Crystal  Space group  System  Theory  Result  observed
osmium diantimonide  Pnnm, No. 58  -  r2SCAN  relative coherence contribution to the lattice thermal conductivity at 300 K (BTE, r2SCAN) 0.0 %; ratio of the largest to the smallest principal lattice thermal conductivity at 300 K calculated with r2SCAN 1.1; lowest directional κL at 300 K (r2SCAN) 24.55 W/m·K; average frequency-normalised phonon broadening at 300 K at the r2SCAN level 0.3 %; largest principal value of the r2SCAN BTE lattice thermal conductivity tensor at 300 K 26.90 W/m·K; phonon MFP at 50% of cumulative κL at 300 K from the Boltzmann transport equation with r2SCAN 62.7 nm  -
SbTeI  C2/m  -  r²SCAN+rVV10  mass per unit volume 5.83 g/cm³; decomposition energy (negative if stable) -27 meV per atom; E_coh per atom 2.51 eV/atom  SbTeI (orthorhombic): density = 5.96 g/cm³ (X-ray density)
LiSrFe4Si4  P4/mmm, No. 123  -  r2SCAN  V/N 15.5 Å³ per atom  -
AuTe2Cl  Cmcm, No. 63  temperature: 300, doping: 20  a constant relaxation time in r²SCAN with spin-orbit coupling  S (n-type, 10²⁰ cm⁻³, 300 K, constant τ) -8 uV/K; S (p-type, 10²⁰ cm⁻³, 300 K, constant τ) 7 uV/K  -
CaAl2O4  P21/c  -  a learned potential, harmonic, on a structure that the potential relaxed and DFT didn't  lowest Γ-point optical phonon frequency from a machine-learned potential (negative if imaginary) 76 1/cm; highest Γ-point phonon frequency without LO-TO splitting (machine-learning potential) 907 1/cm; minimum phonon frequency over cell-doubling q-points with a machine-learned interatomic potential (negative values denote imaginary frequencies) 57 1/cm; MLIP maximum phonon frequency 953 1/cm; mean phonon frequency ⟨ω⟩ (MLIP) 448 1/cm; ω_upper/ω_lower of the lowest phonon gap (MLIP, 1 if none) 1.06  -
NaBaCoH6  P63mc, No. 186  -  r²SCAN, of the electrons alone, at long wavelengths  refraction index 1.990; birefringence δ 0.075  -
alpha-bismuth orthotantalate  -  -  r2SCAN  high-frequency dielectric constant ε∞ 5.35; lowest zone-centre optical mode frequency 29 1/cm; highest phonon frequency at Γ with the non-analytical term correction 902 1/cm; mean wavenumber of the polar vibrational modes 53 1/cm  -
L12 NbZn3  Pm-3m, No. 221  -  phonons alone in PBEsol, at 300 K  electron mean free path at 300 K 14.4 nm  -
Li2MgO2  Pbcn, No. 60  -  r2SCAN  shear modulus of elasticity 51.8 GPa; Young's modulus E 125 GPa  -
Rb2Te  P63/mmc  -  r2SCAN  electronic contribution to the dielectric constant from r2SCAN 3.97  -
SrSiF6  Fm-3m  -  r2SCAN  net magnetization 0.00 μ_B/atom  -
SrPt3Al2  P6/mmm  -  r2SCAN  V/N 18.2 Å³ per atom  volume = 18.02 Å³/atom (293 K, diffraction)
H2O2  P41212  -  HSE06  V/N 8.8 Å³ per atom  volume = 8.24 Å³/atom (diffraction)
YThPd2Sn2  P3m1  -  r2SCAN  V/N 23.5 Å³ per atom  -
Li2MoAgB4  P-6m2, No. 187  -  r2SCAN  net magnetization 0.00 μ_B/atom  -
indium monobromide  Cmcm, No. 63  -  r2SCAN  effective hole mass mh* along the direction of largest mass 1.04 mₑ; VB1–VB2 splitting at the VBM 1.35 eV; minimum energy separation to the next conduction band for states near the CBM 1.13 eV; smallest energy separation to the next band among states near the valence band maximum 1.16 eV  -